DFT-PBEsol predicts that B2 AlIr (pressure: 6 GPa) has a calculated band gap of 0.0 eV. PBE0 gives Zn3Na2Te4 in P-43m a calculated band gap of 2.7 eV. DFT-PBEsol predicts that AlCuTe2 in P3m1 (pressure: 6 GPa) has a calculated band gap of 0.0 eV. When AlCuTe2 (I-42d) at ambient pressure is measured, the band gap is 2.06 eV. GLLB-SC gives YBiO2Te in I4mm (+1.6% [100] uniaxial strain) a calculated band gap of 1.8 eV. DFT-PBE gives SnCdTe3 in R3m a calculated band gap of 0.0 eV. DFT-r2SCAN predicts that an isolated sheet of PdTe2 (strained +2% along both in-plane axes) has a calculated band gap of 1.3 eV. DFT-r2SCAN predicts that CrWP2Cl2 in P-6m2 (pressure: 1.5 GPa) has a calculated band gap of 0.0 eV. DFT (LDA) predicts that ZnCdMgO3 in P3m1 (-3% equibiaxial strain in (0001), other strain components zero) has a calculated band gap of 1.2 eV. PBE0@PBE gives an isolated sheet of PbSrPBr (keeping the SrPbPI lattice) a calculated band gap of 2.4 eV. DFT-HSE06 gives Cs2Ge2Cl3Br3 in P-4m2 (at 1 GPa) a calculated band gap of 1.2 eV. HSE06@PBE predicts that Cd3Zn2Mg3S8 in Pm has a calculated band gap of 2.9 eV. DFT-PBEsol gives MnP4 in I4/mmm (started as Immm) (remark: not the ground state) a calculated band gap of 0.0 eV. In the lab, MnP4 (monoclinic 8-layer (8L), C2/c) shows a band gap of 0.28 eV (single crystal, thermal gap, twice the resistivity activation energy, resistivity vs temperature). vdW-DF-cx gives ScLiS2 in C2/m (keeping the LiVS2 lattice) a calculated band gap of 0.3 eV. HSE06@PBE predicts that K3NaS2 in Fd-3m has a calculated band gap of 2.8 eV. r2SCAN+rVV10 predicts that Zr2Ti2VN5 in R-3m (+1.6% biaxial strain in the (0001) plane) has a calculated band gap of 0.0 eV. GW (G0W0@PBE) gives InBN2 in P3m1 a calculated band gap of 1.6 eV. DFT-PBEsol predicts that AgSbSe2 in P4/mmm (+1.5% uniaxial strain along [110]) has a calculated band gap of 0.0 eV. In experiments on unstrained AgSbSe2 (Fm-3m), the band gap is 0.58 eV (298 K). revPBE+D3(BJ) predicts that Al4PAs2Sb in P3m1 has a calculated band gap of 0.5 eV. DFT-PBE predicts that Ta2LuLaO8 in P2 has a calculated band gap of 4.0 eV. HSE06@PBE gives a sheet of Bi2Te3 (+2% biaxial strain in its plane) a calculated band gap of 1.2 eV. DFT-HSE06 predicts that high quartz (SiO2) (pressure: 6 GPa) has a calculated band gap of 7.4 eV. When SiO2 (amorphous, fused silica) at ambient pressure is measured, the band gap is 9.0 eV (298 K). rev-vdW-DF2 predicts that InAlN2 in Cm has a calculated band gap of 1.1 eV. Experimentally, Al0.5In0.5N (alloy, wurtzite, P63mc) has an optical gap of 2.56 eV (film, sputtered on sapphire, degenerate n-type 10^20-10^21 cm-3, Burstein-Moss shifted). rev-vdW-DF2 gives W2S3Te in P3m1 (-1% [1-100] uniaxial strain) a calculated band gap of 0.6 eV. HSE06@PBE predicts that berlinite AlPO4 (shear strain of +2.25% between the [0001] and [11-20] directions) has a calculated band gap of 7.4 eV. In the lab, unstrained AlPO4 (phase not stated) shows an optical gap of 8.1 eV.